YNiAl3 (Pnma): theory against experiment

Formation energy: calculated: MACE-MPA-0 (machine-learned potential) -0.606 eV/atom; PET-OMat-S (machine-learned potential) -0.604 eV/atom; DFT (PBE) -0.602 eV/atom; DFT (r2SCAN) -0.63 eV/atom; DFT (PBEsol) -0.616 eV/atom | measured: -299 kJ/mol, or -0.6198 eV/atom (formation enthalpy, high-temperature direct synthesis calorimetry)